Computed values

crystal & symmetry & system & functional & volume [Å³/atom] & measured \\
\hline
UCu$_4$Al$_8$ & I4/mmm & - & PET-OMat-S (machine-learned potential) & 15.3 & - \\
Ba$_3$W$_2$O$_9$ & R-3m & at 3 GPa & PBEsol & 13.6 & Ba3W2O9 (R-3c) at ambient pressure: volume 14.77 Å³/atom (diffraction) \\